Formula & Symmetry & Theory & Volume per atom [Å³ per atom] & lab value \\
\hline
HfSSe & P3m1 & r2SCAN+D3(BJ)+SOC & 23.7 & - \\
Mg2SiGeBi4 & I-4 & GGA-PBEsol & 33.4 & - \\
Al$_3$Ni$_2$La & P6/mmm & r²SCAN & 16.8 & Al3Ni2La (Cmcm): volume = 17.06 Å³/atom (diffraction) \\
Al$_2$ZnGeO$_6$ & P$\bar{3}$m1 & r2SCAN+D3(BJ) & 10.5 & - \\
Nb5Mo & Cmmm & r2SCAN+SOC & 17.6 & - \\
La2ZnSi & Fm-3m & r²SCAN & 25.8 & - \\
InMoHf$_2$ & P4/mmm & optB86b-vdW & 19.7 & - \\
SnZrBa$_4$O$_8$ & Cmmm & r²SCAN & 16.7 & - \\